First-principles data

According to r²SCAN, SiGe5N8 (Pm) (+1.5% biaxial strain in the (010) plane, other dimensions held) has a theoretical E_g^dir of 2.600 eV. Experimentally, ZnSe (F-43m) has a band gap of 2.58 eV (298 K). According to GGA-PBE, ZnSe has a theoretical E_g^dir of 1.348 eV. According to HSE, a nanosheet of GeBiSbTe4 has a theoretical E_g^dir of 1.307 eV. According to GGA-PBE, Hf2BaO5 (C2/m) (under uniaxial strain of +0.75% in the [010] direction) has a theoretical E_g^dir of 3.908 eV. According to r²SCAN, AcN (P6_3mc) ((0001) in-plane biaxial strain of -0.75%) has a theoretical E_g^dir of 1.056 eV. According to GGA-PBEsol, Zn3Hg2S4Se (Imm2) (sheared by +4.5% between the [100] and [010] axes) has a theoretical E_g^dir of 0.420 eV. Experimentally, Ga1.5Al0.5O3 (alloy, monoclinic beta, C2/m) has a band gap of 5.15 eV (film, XPS energy loss onset). At the GW (G0W0 from PBE) level, ordered Ga1.5Al0.5O3 (R3) shows a theoretical E_g^dir of 5.070 eV. Experiment gives HgSe (F-43m) a band gap of 0.0 eV (zero-gap material). According to GW (G0W0 from PBE), cinnabar-type HgSe has a theoretical E_g^dir of 1.734 eV. According to rSCAN, SnZrO4 (Pnc2) has a theoretical E_g^dir of 3.795 eV. According to HSE, AlGa5N6 (Cm) has a theoretical E_g^dir of 3.596 eV. When BN (hexagonal (layered), P63/mmc) is measured, the smallest direct gap is 6.42 eV (film, 300 K, photocurrent excitation spectroscopy). According to GW (G0W0 from PBE), BN (P-6m2) (+3% uniaxial strain along [11-20]) has a theoretical E_g^dir of 5.913 eV. At the rSCAN level, Zn5S3SeTe (Imm2) shows a theoretical E_g^dir of 1.657 eV. Experiment gives WO3 (P21/c) a smallest direct gap of 3.5 eV (direct optical gap, photoelectrochemical). According to PBE0@PBE, ReO3-type WO3 has a theoretical E_g^dir of 3.803 eV. At the HSE06@PBE level, HfZrMg2O6 (P4/mmm) shows a theoretical E_g^dir of 2.168 eV. At the HSE level, NaLi2CuTiSe4 (P-42m) shows a theoretical E_g^dir of 2.930 eV. At the HSE03 level, a nanosheet of InTe (isotropic in-plane strain of +1%) shows a theoretical E_g^dir of 1.694 eV.